At the DFT-r2SCAN level, pyrargyrite Ag<sub>3</sub>S<sub>3</sub>Sb shows a least direct gap in r2SCAN, from whose bands the model starts of 1.58 eV.

According to DFT-r2SCAN, CuIn<sub>5</sub>Se<sub>8</sub> [P-4] has a least direct gap in r2SCAN, from whose bands the model starts of 0.40 eV. Measurements on CuIn5Se8 (P-42m) find a band gap of 1.32 eV (film).

According to DFT-r2SCAN, Ba<sub>2</sub>CuF<sub>2</sub>Sb [P6<sub>3</sub>/mmc] has a least direct gap in r2SCAN, from whose bands the model starts of 0.61 eV.

According to DFT-r2SCAN, Br<sub>4</sub>KSb [Pnna] has a least direct gap in r2SCAN, from whose bands the model starts of 3.20 eV.

According to DFT-r2SCAN, LiSrGaH6 [F-43m] has a least direct gap in r2SCAN, from whose bands the model starts of 2.26 eV.

At the DFT-r2SCAN level, Ag<sub>2</sub>F<sub>12</sub>InSc [P-1] shows a least direct gap in r2SCAN, from whose bands the model starts of 1.18 eV.

According to DFT-r2SCAN, H<sub>3</sub>INZn [C2/m] has a least direct gap in r2SCAN, from whose bands the model starts of 2.83 eV.

At the DFT-r2SCAN level, Cu<sub>3</sub>KTe<sub>2</sub> [C2/m] shows a least direct gap in r2SCAN, from whose bands the model starts of 0.67 eV.

At the DFT-r2SCAN level, Hg<sub>2</sub>O [P3<sub>1</sub>21] shows a least direct gap in r2SCAN, from whose bands the model starts of 1.05 eV.

At the DFT-r2SCAN level, ordered Hg<sub>0.5</sub>Zn<sub>0.5</sub>Cl<sub>2</sub> [I-4] shows a least direct gap in r2SCAN, from whose bands the model starts of 2.99 eV.

According to DFT-r2SCAN, Cu2SiS3 [Cmc21] has a least direct gap in r2SCAN, from whose bands the model starts of 1.83 eV. Experimentally, Cu2SiS3 (Cc) has a band gap of 2.56 eV (powder).

At the DFT-r2SCAN level, Ta2NbN5 [Cmcm] shows a least direct gap in r2SCAN, from whose bands the model starts of 1.43 eV.